First-principles data

Formula & Space group & experimental value & Theory & Volume per atom [Å3/atom] \\
\hline
Ba6La2Ga4O15 & Cc & - & r2SCAN & 16.0 \\
HfGd$_{2}$N$_{3}$ & C2/m & - & r2SCAN & 13.8 \\
Ag2InBO4 & I-4 & - & r2SCAN & 12.4 \\
Au$_{3}$Hf & Pmmn & - & r2SCAN & 17.9 \\
L21 GaNbCo$_{2}$ & - & volume = 13.17 Å³/atom (diffraction) & r2SCAN+rVV10 & 12.9 \\
Bi$_{2}$SiO$_{5}$ & Cmcm & - & r2SCAN & 13.8 \\
Zn$_{2}$NCl & Pna2$_{1}$ & - & r2SCAN & 16.9 \\
SmCsSe$_{2}$ & R$\bar{3}$m & - & r2SCAN+rVV10 & 33.2 \\